Relaxed structures from a DFT study of Br on O's site in Sc2O3 (Ia-3)

They can include metastable forms and reference structures, such as a clean host or a free molecule. Learned potentials proposed many of the starting structures, and made any amorphous part.

A periodic cell (BrO47Sc32, charge +5), relaxed in r2SCAN with forces of up to 0.15 eV/Å left:
80
Lattice="0 0 -9.8336 0 9.8336 0 9.8336 0 0" pbc="T T T"
Sc 0.004 0.032 -9.808
Sc 4.964 0.015 -9.821
Sc 7.368 2.121 -9.775
Sc 4.925 4.933 -9.816
Sc 2.498 7.689 -9.77
O 3.557 1.342 -8.98
O 6.319 3.644 -8.886
O 1.372 6.207 -8.886
O 8.444 8.545 -8.94
O 0.958 3.524 -8.54
O 8.502 5.783 -8.478
O 5.843 6.331 -8.524
O 3.994 8.492 -8.53
O 6.215 0.945 -8.427
O 8.888 1.369 -8.424
O 3.622 4.006 -8.431
O 1.266 8.916 -8.159
Sc 9.711 7.244 -7.868
Sc 4.962 2.525 -7.76
Sc 2.966 0.124 -7.503
Sc 7.015 4.908 -7.371
Sc 2.157 4.974 -7.388
Sc 7.687 9.753 -7.441
Sc 0.055 2.556 -7.044
Sc 4.902 7.366 -7.044
O 4.065 1.415 -6.253
O 8.543 3.945 -6.272
O 3.655 5.866 -6.257
O 8.853 8.385 -6.282
O 6.136 8.904 -6.295
O 1.35 1.036 -6.205
O 5.848 3.547 -6.182
O 0.984 6.571 -6.164
O 1.412 3.742 -5.859
O 6.328 6.216 -5.859
O 3.29 8.59 -5.858
Sc 0.999 8.838 -5.922
O 8.417 1.233 -5.617
Sc 2.677 2.271 -5.089
Sc 7.314 7.702 -4.968
Sc 4.971 4.947 -4.885
Sc 9.829 4.98 -4.911
Sc 4.886 9.829 -4.883
Sc 7.28 2.907 -4.844
Sc 2.616 6.904 -4.793
Br 9.427 0.481 -4.388
O 6.22 1.324 -3.96
O 3.559 3.695 -3.968
O 8.474 6.304 -3.928
O 1.398 8.571 -3.891
O 3.432 1.032 -3.586
O 8.97 3.52 -3.626
O 4.061 6.293 -3.556
O 5.881 8.473 -3.609
O 8.493 9.077 -3.564
O 6.23 4.005 -3.48
O 1.312 5.872 -3.489
Sc 4.872 2.505 -2.781
Sc 0.077 7.314 -2.722
Sc 6.904 0.088 -2.363
Sc 2.826 4.927 -2.397
Sc 7.733 4.974 -2.428
Sc 2.232 9.741 -2.34
Sc 4.969 7.369 -2.07
Sc 9.734 2.568 -1.999
O 1.271 3.998 -1.384
O 6.225 5.863 -1.371
O 3.678 8.884 -1.362
O 8.529 0.943 -1.347
O 5.833 1.441 -1.259
O 3.968 3.56 -1.274
O 8.916 6.319 -1.263
O 0.979 8.437 -1.176
O 1.371 1.311 -1.109
O 8.435 3.638 -0.917
O 3.535 6.23 -0.898
O 6.323 8.567 -0.922
Sc 2.466 2.839 -0.031
Sc 0.011 4.911 0.001
Sc 7.345 7.015 -0.011

A periodic cell (BrO95Sc64, charge +1), relaxed in r2SCAN with forces of up to 0.12 eV/Å left:
160
Lattice="-9.8336 -9.8336 0 -9.8336 0 -9.8336 0 -9.8336 -9.8336" pbc="T T T"
O -11.225 -11.108 -18.757
O -13.828 -13.352 -18.371
O -16.054 -15.694 -18.27
Sc -11.986 -9.835 -17.252
Sc -12.663 -14.744 -17.202
Sc -14.772 -12.283 -16.858
Sc -9.812 -7.402 -16.869
O -8.474 -8.915 -16.209
O -15.551 -18.347 -16.126
O -16.046 -13.804 -16.142
O -10.859 -11.335 -16.117
O -13.487 -10.767 -16.146
O -13.838 -16.139 -16.039
O -18.216 -16.029 -15.742
O -13.369 -13.458 -15.69
O -11.213 -8.618 -15.728
Sc -16.922 -17.453 -15.005
Sc -9.838 -10.084 -14.996
Sc -12.301 -16.859 -14.752
Sc -9.846 -14.737 -14.753
Sc -14.732 -14.721 -14.741
Sc -17.215 -12.643 -14.748
Sc -12.342 -11.956 -14.741
Sc -9.821 -4.926 -14.718
O -13.358 -18.389 -13.81
O -16.108 -16.022 -13.832
O -11.237 -13.452 -13.808
O -8.418 -11.109 -13.816
O -13.353 -8.547 -13.809
Br -9.075 -8.156 -13.586
O -10.773 -16.138 -13.47
O -15.691 -13.353 -13.454
O -13.815 -11.223 -13.459
O -13.458 -15.694 -13.352
O -8.552 -13.8 -13.357
O -11.099 -10.761 -13.427
O -6.219 -8.884 -13.429
O -18.374 -13.82 -13.345
O -10.846 -6.229 -13.317
Sc -14.743 -17.217 -12.643
Sc -9.838 -12.29 -12.644
Sc -11.938 -14.75 -12.293
Sc -16.857 -14.745 -12.281
Sc -12.623 -9.827 -12.308
Sc -2.803 -9.836 -12.289
Sc -11.982 -4.851 -12.285
Sc -7.652 -9.901 -12.236
Sc -9.834 -17.205 -11.952
Sc -14.741 -12.297 -11.939
Sc -4.914 -12.302 -11.938
Sc -9.989 -7.193 -11.578
O -11.123 -18.722 -11.235
O -8.548 -15.688 -11.234
O -13.46 -13.82 -11.224
O -16.032 -10.78 -11.241
O -6.188 -10.773 -11.218
O -11.159 -8.864 -11.174
O -10.769 -13.345 -11.121
O -18.719 -11.226 -11.125
O -8.88 -11.22 -11.123
O -13.824 -8.449 -11.128
O -3.984 -8.439 -11.124
O -5.873 -6.319 -11.128
O -8.562 -5.78 -11.146
O -10.791 -3.482 -11.11
O -11.23 -16.033 -10.778
O -16.136 -13.469 -10.77
O -6.328 -13.454 -10.771
O -13.335 -11.127 -10.787
O -3.533 -11.111 -10.767
O -8.457 -8.526 -10.76
O -11.329 -6.098 -10.622
Sc -17.197 -11.942 -9.853
Sc -14.744 -9.852 -9.86
Sc -7.384 -16.862 -9.843
Sc -9.836 -14.755 -9.838
Sc -4.942 -14.736 -9.828
Sc -12.291 -12.653 -9.827
Sc -7.38 -11.95 -9.808
Sc -9.838 -9.842 -9.815
Sc -4.911 -9.822 -9.82
Sc -12.358 -7.747 -9.787
Sc -2.454 -7.717 -9.845
Sc -7.368 -7.011 -9.807
Sc -4.907 -4.924 -9.831
Sc -9.838 -4.827 -9.772
Sc -12.315 -2.789 -9.823
O -8.45 -13.454 -8.898
O -11.227 -11.131 -8.89
O -16.132 -8.553 -8.928
O -6.312 -8.54 -8.892
O -13.386 -6.198 -8.885
O -3.519 -6.211 -8.886
O -8.423 -3.618 -8.881
O -8.906 -16.146 -8.559
O -15.666 -11.256 -8.569
O -0.945 -8.436 -8.558
O -13.801 -13.381 -8.54
O -5.864 -11.22 -8.545
O -10.776 -8.436 -8.543
O -8.913 -6.295 -8.534
O -8.537 -0.946 -8.451
O -11.117 -13.826 -8.429
O -8.552 -10.774 -8.433
O -13.46 -8.915 -8.448
O -3.641 -8.888 -8.448
O -6.203 -5.852 -8.43
O -11.14 -3.948 -8.417
Sc -14.729 -7.366 -7.781
Sc -9.825 -2.47 -7.768
Sc -9.841 -12.299 -7.715
Sc -4.916 -7.369 -7.714
Sc -7.731 -14.729 -7.394
Sc -16.813 -9.876 -7.426
Sc -11.935 -9.841 -7.367
Sc -7.034 -9.823 -7.368
Sc -7.722 -4.92 -7.356
Sc -2.786 -4.939 -7.359
Sc -9.846 -7.365 -7.019
Sc -4.901 -2.486 -7.028
O -13.447 -10.8 -6.317
O -8.553 -8.882 -6.314
O -1.259 -5.896 -6.259
O -11.141 -5.845 -6.311
O -6.197 -3.994 -6.303
O -8.911 -13.366 -6.19
O -10.763 -11.222 -6.204
O -5.861 -8.432 -6.203
O -3.95 -6.335 -6.188
O -8.891 -3.497 -6.206
O -6.326 -11.115 -5.852
O -11.236 -8.543 -5.855
O -3.509 -3.647 -5.853
O -6.297 -1.311 -5.868
O -8.453 -6.192 -5.847
Sc -12.275 -11.948 -4.923
Sc -9.834 -9.827 -4.916
Sc -4.929 -9.826 -4.917
Sc -7.384 -7.719 -4.915
Sc -2.442 -7.042 -4.882
Sc -4.907 -4.932 -4.912
Sc -7.352 -2.824 -4.917
Sc -4.887 -0.051 -4.913
O -8.443 -11.122 -3.98
O -6.319 -6.203 -3.978
O -1.381 -3.616 -3.982
O -8.897 -8.439 -3.632
O -5.85 -3.527 -3.624
O -3.966 -1.414 -3.624
O -11.12 -10.767 -3.524
O -6.21 -8.89 -3.525
O -3.645 -5.853 -3.514
Sc -9.831 -12.28 -2.808
Sc -4.927 -7.372 -2.806
Sc -7.725 -9.832 -2.466
Sc -7.031 -4.918 -2.46
O -3.661 -3.957 -1.375
O -5.857 -6.302 -1.286
O -8.44 -8.544 -0.949
Sc -9.83 -9.826 -0.012

A periodic cell (BrO95Sc64, charge -1), relaxed in r2SCAN:
160
Lattice="-9.8336 -9.8336 0 -9.8336 0 -9.8336 0 -9.8336 -9.8336" pbc="T T T"
O -11.219 -11.106 -18.752
O -16.073 -15.583 -18.455
O -13.804 -13.334 -18.395
Sc -12.635 -14.746 -17.206
Sc -11.977 -9.834 -17.245
Sc -14.753 -12.279 -16.866
Sc -9.827 -7.392 -16.86
O -16.051 -13.701 -16.17
O -8.484 -8.911 -16.235
O -15.491 -18.469 -16.135
O -10.839 -11.321 -16.104
O -13.473 -10.757 -16.139
O -13.705 -16.16 -16.05
O -18.383 -16.026 -15.678
O -13.371 -13.468 -15.716
O -11.218 -8.61 -15.715
Sc -16.867 -17.345 -15.142
Sc -9.838 -10.046 -14.966
Sc -14.844 -14.845 -14.867
Sc -9.839 -14.743 -14.752
Sc -17.211 -12.63 -14.75
Sc -12.288 -16.863 -14.742
Sc -12.351 -11.979 -14.749
O -13.335 -18.403 -13.802
O -11.236 -13.46 -13.81
O -8.422 -11.112 -13.812
O -13.351 -8.552 -13.808
O -16.138 -16.046 -13.741
Br -8.964 -8.128 -13.583
O -10.755 -16.13 -13.464
O -15.716 -13.366 -13.465
O -13.818 -11.229 -13.465
O -13.463 -15.719 -13.358
O -8.551 -13.798 -13.357
O -11.105 -10.766 -13.416
O -6.166 -8.93 -13.382
O -18.392 -13.812 -13.335
O -10.861 -6.252 -13.325
Sc -14.752 -17.227 -12.636
Sc -9.842 -12.293 -12.638
Sc -16.863 -14.753 -12.29
Sc -11.96 -14.763 -12.304
Sc -12.631 -9.836 -12.297
Sc -2.799 -9.835 -12.292
Sc -11.974 -4.859 -12.285
Sc -7.638 -9.902 -12.237
Sc -14.756 -12.313 -11.958
Sc -9.833 -17.201 -11.948
Sc -4.911 -12.292 -11.946
Sc -10.007 -7.225 -11.592
O -11.118 -18.724 -11.233
O -8.549 -15.682 -11.243
O -13.468 -13.825 -11.225
O -16.036 -10.781 -11.244
O -6.185 -10.778 -11.204
O -11.173 -8.88 -11.159
O -10.777 -13.35 -11.122
O -18.723 -11.223 -11.125
O -8.88 -11.231 -11.119
O -13.832 -8.445 -11.131
O -3.975 -8.442 -11.111
O -5.869 -6.327 -11.097
O -8.571 -5.799 -11.146
O -10.774 -3.488 -11.107
O -11.232 -16.038 -10.778
O -16.138 -13.469 -10.766
O -6.32 -13.446 -10.806
O -13.345 -11.132 -10.79
O -3.527 -11.104 -10.76
O -8.465 -8.539 -10.74
O -11.332 -6.105 -10.623
Sc -7.376 -16.842 -9.861
Sc -17.192 -11.937 -9.855
Sc -9.815 -14.751 -9.815
Sc -12.293 -12.652 -9.831
Sc -7.384 -11.978 -9.797
Sc -9.844 -9.854 -9.807
Sc -14.743 -9.825 -9.833
Sc -4.912 -9.827 -9.821
Sc -2.454 -7.718 -9.847
Sc -7.375 -7.016 -9.812
Sc -4.917 -4.926 -9.835
Sc -9.833 -4.84 -9.78
Sc -12.304 -2.783 -9.829
Sc -12.395 -7.744 -9.749
O -8.454 -13.463 -8.905
O -11.226 -11.141 -8.886
O -16.154 -8.529 -8.928
O -6.313 -8.541 -8.892
O -13.402 -6.183 -8.88
O -3.526 -6.215 -8.89
O -8.417 -3.621 -8.885
O -8.904 -16.175 -8.555
O -15.668 -11.253 -8.569
O -0.957 -8.442 -8.558
O -13.809 -13.379 -8.545
O -5.861 -11.216 -8.544
O -13.46 -8.941 -8.451
O -10.774 -8.436 -8.536
O -8.909 -6.297 -8.53
O -8.534 -0.952 -8.461
O -11.125 -13.835 -8.429
O -8.549 -10.78 -8.425
O -3.641 -8.893 -8.439
O -6.208 -5.856 -8.424
O -11.119 -3.941 -8.424
Sc -9.815 -2.465 -7.766
Sc -9.818 -12.33 -7.709
Sc -4.92 -7.372 -7.719
Sc -14.883 -7.237 -7.684
Sc -16.802 -9.866 -7.413
Sc -11.954 -9.84 -7.371
Sc -7.03 -9.829 -7.37
Sc -7.723 -4.923 -7.358
Sc -2.805 -4.941 -7.365
Sc -7.64 -14.865 -7.296
Sc -9.841 -7.371 -7.018
Sc -4.902 -2.483 -7.026
O -13.439 -10.829 -6.313
O -8.545 -8.885 -6.315
O -1.316 -5.886 -6.266
O -11.09 -5.835 -6.318
O -6.199 -4.005 -6.309
O -8.911 -13.366 -6.173
O -10.755 -11.228 -6.201
O -5.857 -8.43 -6.205
O -3.973 -6.338 -6.191
O -8.889 -3.502 -6.209
O -11.221 -8.547 -5.855
O -3.512 -3.654 -5.854
O -6.303 -1.344 -5.864
O -6.322 -11.084 -5.843
O -8.436 -6.196 -5.847
Sc -12.274 -11.948 -4.926
Sc -9.834 -9.833 -4.924
Sc -4.925 -9.828 -4.92
Sc -7.381 -7.725 -4.919
Sc -2.447 -7.038 -4.88
Sc -4.91 -4.932 -4.918
Sc -0.012 -4.911 -4.897
Sc -7.356 -2.828 -4.921
Sc -4.903 -0.054 -4.897
O -8.441 -11.114 -3.975
O -6.32 -6.204 -3.998
O -1.405 -3.609 -3.962
O -8.897 -8.434 -3.637
O -5.848 -3.525 -3.637
O -3.942 -1.433 -3.616
O -11.111 -10.762 -3.525
O -6.21 -8.892 -3.529
O -3.649 -5.85 -3.518
Sc -9.83 -12.281 -2.808
Sc -4.926 -7.375 -2.82
Sc -7.726 -9.831 -2.465
Sc -7.025 -4.915 -2.47
O -3.638 -3.927 -1.412
O -5.848 -6.301 -1.342
O -8.444 -8.543 -0.961
Sc -9.821 -9.818 -0.006
Sc -4.911 -4.901 -0.035

A periodic cell (BrO95Sc64, atomic moments summing to 0.7 μB), relaxed in r2SCAN with forces of up to 0.11 eV/Å left:
160
Lattice="-9.8336 -9.8336 0 -9.8336 0 -9.8336 0 -9.8336 -9.8336" pbc="T T T"
O -11.22 -11.109 -18.749
O -16.062 -15.627 -18.375
O -13.815 -13.345 -18.377
Sc -12.65 -14.746 -17.198
Sc -11.978 -9.835 -17.244
Sc -14.763 -12.286 -16.858
Sc -9.821 -7.393 -16.863
O -16.044 -13.768 -16.15
O -8.469 -8.9 -16.229
O -15.49 -18.45 -16.136
O -10.84 -11.321 -16.103
O -13.477 -10.767 -16.141
O -13.774 -16.147 -16.032
O -18.32 -16.01 -15.712
O -13.369 -13.463 -15.692
O -11.211 -8.61 -15.717
Sc -16.866 -17.377 -15.115
Sc -9.834 -10.052 -14.973
Sc -14.774 -14.772 -14.782
Sc -12.294 -16.864 -14.742
Sc -9.843 -14.74 -14.749
Sc -17.213 -12.641 -14.746
Sc -12.34 -11.963 -14.741
Sc -9.837 -4.918 -14.724
O -13.34 -18.399 -13.799
O -16.117 -16.026 -13.783
O -11.235 -13.452 -13.804
O -8.419 -11.105 -13.812
O -13.351 -8.552 -13.807
Br -8.981 -8.117 -13.594
O -10.765 -16.134 -13.462
O -15.697 -13.359 -13.457
O -13.812 -11.227 -13.457
O -13.458 -15.702 -13.351
O -8.552 -13.798 -13.354
O -11.098 -10.756 -13.417
O -6.182 -8.906 -13.406
O -18.382 -13.817 -13.339
O -10.856 -6.242 -13.323
Sc -14.749 -17.228 -12.64
Sc -9.837 -12.288 -12.638
Sc -16.861 -14.752 -12.284
Sc -11.946 -14.754 -12.293
Sc -12.627 -9.831 -12.298
Sc -2.798 -9.839 -12.286
Sc -11.979 -4.856 -12.283
Sc -7.639 -9.898 -12.238
Sc -9.834 -17.205 -11.946
Sc -14.747 -12.303 -11.943
Sc -4.911 -12.299 -11.939
Sc -10.002 -7.212 -11.59
O -11.12 -18.725 -11.229
O -8.549 -15.684 -11.237
O -13.462 -13.821 -11.221
O -16.034 -10.779 -11.237
O -6.185 -10.776 -11.208
O -11.167 -8.873 -11.164
O -10.771 -13.346 -11.117
O -18.721 -11.225 -11.122
O -8.877 -11.226 -11.118
O -13.828 -8.447 -11.126
O -3.98 -8.442 -11.114
O -5.872 -6.325 -11.112
O -8.569 -5.791 -11.145
O -10.782 -3.486 -11.105
O -11.229 -16.035 -10.773
O -16.138 -13.47 -10.768
O -6.323 -13.452 -10.786
O -13.341 -11.127 -10.782
O -3.53 -11.11 -10.758
O -8.464 -8.533 -10.752
O -11.332 -6.103 -10.622
Sc -7.378 -16.849 -9.854
Sc -17.194 -11.941 -9.85
Sc -9.825 -14.753 -9.825
Sc -4.926 -14.737 -9.848
Sc -12.293 -12.652 -9.824
Sc -7.38 -11.966 -9.801
Sc -14.746 -9.835 -9.841
Sc -9.841 -9.848 -9.81
Sc -4.911 -9.826 -9.818
Sc -12.378 -7.743 -9.762
Sc -2.455 -7.719 -9.843
Sc -7.374 -7.016 -9.81
Sc -4.912 -4.926 -9.832
Sc -9.837 -4.837 -9.774
Sc -12.308 -2.788 -9.82
O -8.445 -13.465 -8.889
O -11.229 -11.134 -8.884
O -16.149 -8.538 -8.923
O -6.315 -8.544 -8.889
O -13.395 -6.191 -8.874
O -3.525 -6.215 -8.887
O -8.42 -3.623 -8.88
O -8.903 -16.161 -8.556
O -15.665 -11.256 -8.567
O -0.952 -8.439 -8.555
O -13.806 -13.382 -8.54
O -5.862 -11.222 -8.541
O -10.779 -8.438 -8.537
O -8.912 -6.299 -8.53
O -8.534 -0.953 -8.452
O -11.121 -13.83 -8.428
O -8.551 -10.78 -8.429
O -13.471 -8.913 -8.438
O -3.64 -8.893 -8.44
O -6.206 -5.856 -8.428
O -11.13 -3.947 -8.414
Sc -9.819 -2.469 -7.761
Sc -9.831 -12.313 -7.71
Sc -4.92 -7.373 -7.715
Sc -14.812 -7.306 -7.726
Sc -16.803 -9.878 -7.414
Sc -11.952 -9.839 -7.365
Sc -7.033 -9.831 -7.367
Sc -7.723 -4.925 -7.354
Sc -2.797 -4.942 -7.361
Sc -7.697 -14.792 -7.349
Sc -9.847 -7.37 -7.016
Sc -4.901 -2.487 -7.024
O -13.442 -10.822 -6.312
O -8.549 -8.886 -6.313
O -1.293 -5.889 -6.262
O -11.118 -5.842 -6.309
O -6.199 -4.004 -6.303
O -8.908 -13.361 -6.181
O -10.76 -11.225 -6.202
O -5.86 -8.436 -6.203
O -3.964 -6.339 -6.188
O -8.89 -3.503 -6.204
O -11.23 -8.547 -5.852
O -3.511 -3.654 -5.851
O -6.301 -1.338 -5.862
O -6.321 -11.107 -5.846
O -8.447 -6.197 -5.844
Sc -12.274 -11.949 -4.922
Sc -9.834 -9.833 -4.918
Sc -4.925 -9.831 -4.916
Sc -7.384 -7.725 -4.915
Sc -2.445 -7.04 -4.879
Sc -4.909 -4.933 -4.913
Sc -7.356 -2.828 -4.916
Sc -4.896 -0.061 -4.896
O -8.44 -11.121 -3.975
O -6.32 -6.206 -3.987
O -1.393 -3.613 -3.967
O -8.898 -8.438 -3.632
O -5.849 -3.527 -3.628
O -3.947 -1.431 -3.613
O -11.113 -10.766 -3.521
O -6.209 -8.894 -3.526
O -3.648 -5.853 -3.514
Sc -9.83 -12.282 -2.804
Sc -4.927 -7.376 -2.812
Sc -7.725 -9.833 -2.462
Sc -7.028 -4.917 -2.464
O -3.647 -3.942 -1.39
O -5.851 -6.302 -1.316
O -8.442 -8.544 -0.954
Sc -9.824 -9.823 -0.004

A periodic cell (BrO95Sc64, charge +3), relaxed in r2SCAN:
160
Lattice="-9.8336 -9.8336 0 -9.8336 0 -9.8336 0 -9.8336 -9.8336" pbc="T T T"
O -11.226 -11.107 -18.747
O -13.821 -13.353 -18.387
O -16.041 -15.696 -18.283
Sc -11.984 -9.841 -17.264
Sc -12.652 -14.744 -17.202
Sc -14.76 -12.278 -16.874
Sc -9.816 -7.382 -16.907
O -16.037 -13.795 -16.152
O -13.48 -10.762 -16.151
O -15.547 -18.339 -16.128
O -10.84 -11.31 -16.1
O -8.467 -8.869 -16.109
O -13.848 -16.129 -16.043
O -18.231 -15.982 -15.779
O -13.357 -13.449 -15.702
O -11.204 -8.606 -15.73
Sc -16.894 -17.377 -15.065
Sc -9.867 -10.055 -14.965
Sc -12.318 -16.864 -14.753
Sc -14.719 -14.696 -14.743
Sc -9.853 -14.736 -14.747
Sc -17.188 -12.627 -14.747
Sc -12.342 -11.95 -14.743
O -13.439 -18.389 -13.812
O -16.11 -15.983 -13.841
O -11.239 -13.443 -13.804
O -8.439 -11.024 -13.792
O -13.364 -8.569 -13.828
Br -9.223 -7.827 -13.647
O -10.786 -16.137 -13.476
O -15.697 -13.335 -13.453
O -13.814 -11.229 -13.457
O -6.438 -8.801 -13.457
O -18.387 -13.841 -13.379
O -11.103 -10.737 -13.42
O -10.596 -6.597 -13.408
O -13.469 -15.696 -13.348
O -8.548 -13.765 -13.35
Sc -14.77 -17.185 -12.645
Sc -9.853 -12.286 -12.634
Sc -16.863 -14.728 -12.284
Sc -11.947 -14.75 -12.294
Sc -12.636 -9.843 -12.303
Sc -2.819 -9.833 -12.295
Sc -7.66 -9.923 -12.183
Sc -11.998 -4.842 -12.203
Sc -9.84 -17.207 -11.964
Sc -14.748 -12.291 -11.933
Sc -4.914 -12.3 -11.941
O -8.544 -15.692 -11.252
Sc -9.906 -7.303 -11.346
O -11.136 -18.723 -11.247
O -13.468 -13.818 -11.224
O -16.038 -10.774 -11.233
O -6.187 -10.774 -11.238
O -11.145 -8.91 -11.165
O -10.778 -13.342 -11.123
O -18.727 -11.236 -11.122
O -8.884 -11.244 -11.1
O -13.818 -8.458 -11.131
O -4.007 -8.438 -11.136
O -5.873 -6.301 -11.129
O -8.553 -5.793 -11.147
O -10.789 -3.488 -11.097
O -11.23 -16.033 -10.784
O -16.149 -13.46 -10.771
O -6.309 -13.458 -10.769
O -13.344 -11.127 -10.781
O -3.535 -11.115 -10.772
O -8.419 -8.57 -10.74
O -11.321 -6.116 -10.662
Sc -7.379 -16.871 -9.864
Sc -9.838 -14.759 -9.857
Sc -14.759 -9.856 -9.854
Sc -2.464 -7.711 -9.861
Sc -14.742 -14.742 -9.835
Sc -4.939 -14.748 -9.824
Sc -12.303 -12.656 -9.836
Sc -7.374 -11.967 -9.799
Sc -17.2 -11.934 -9.848
Sc -9.857 -9.908 -9.777
Sc -4.904 -9.822 -9.818
Sc -12.377 -7.768 -9.783
Sc -7.324 -6.991 -9.786
Sc -9.82 -4.806 -9.761
Sc -12.307 -2.772 -9.805
O -8.457 -13.455 -8.911
O -11.246 -11.138 -8.872
O -16.14 -8.551 -8.918
O -6.311 -8.538 -8.895
O -13.37 -6.206 -8.895
O -3.529 -6.208 -8.895
O -8.42 -3.611 -8.868
O -8.894 -16.147 -8.578
O -15.681 -11.244 -8.554
O -5.866 -11.219 -8.554
O -10.77 -8.438 -8.556
O -0.949 -8.43 -8.564
O -8.918 -6.307 -8.551
O -13.809 -13.372 -8.539
O -3.638 -8.889 -8.455
O -11.12 -13.836 -8.434
O -8.558 -10.791 -8.42
O -13.464 -8.92 -8.445
O -6.205 -5.846 -8.425
O -11.127 -3.944 -8.414
O -8.549 -0.918 -8.436
Sc -14.72 -7.366 -7.786
Sc -9.861 -12.298 -7.726
Sc -4.928 -7.38 -7.73
Sc -9.816 -2.46 -7.75
Sc -7.701 -14.711 -7.439
Sc -16.831 -9.867 -7.417
Sc -7.039 -9.823 -7.366
Sc -2.799 -4.929 -7.387
Sc -11.954 -9.843 -7.344
Sc -7.721 -4.917 -7.34
Sc -9.848 -7.371 -7.014
Sc -4.914 -2.482 -7.027
O -13.47 -10.794 -6.287
O -8.557 -8.887 -6.308
O -11.143 -5.853 -6.306
O -1.274 -5.899 -6.257
O -6.198 -3.991 -6.281
O -8.892 -13.332 -6.218
O -10.788 -11.247 -6.192
O -5.862 -8.437 -6.205
O -3.981 -6.333 -6.211
O -8.885 -3.49 -6.194
O -6.323 -11.115 -5.862
O -3.508 -3.649 -5.861
O -6.32 -1.304 -5.864
O -11.248 -8.553 -5.846
O -8.451 -6.19 -5.844
Sc -9.791 -14.653 -5.012
Sc -2.539 -7.105 -5.01
Sc -12.294 -11.968 -4.91
Sc -9.836 -9.84 -4.912
Sc -4.94 -9.841 -4.919
Sc -7.379 -7.717 -4.913
Sc -4.898 -4.913 -4.909
Sc -7.362 -2.807 -4.907
Sc -4.925 -0.058 -4.917
O -8.448 -11.133 -3.974
O -6.269 -6.201 -3.979
O -1.391 -3.722 -3.961
O -8.9 -8.446 -3.638
O -5.84 -3.528 -3.624
O -3.992 -1.406 -3.625
O -11.135 -10.812 -3.518
O -6.208 -8.886 -3.519
O -3.495 -5.901 -3.542
Sc -9.826 -12.293 -2.801
Sc -4.911 -7.388 -2.811
Sc -7.727 -9.832 -2.466
Sc -7.025 -4.917 -2.463
O -3.64 -3.967 -1.396
O -5.84 -6.303 -1.297
O -8.449 -8.548 -0.955
Sc -9.838 -9.823 -0.024
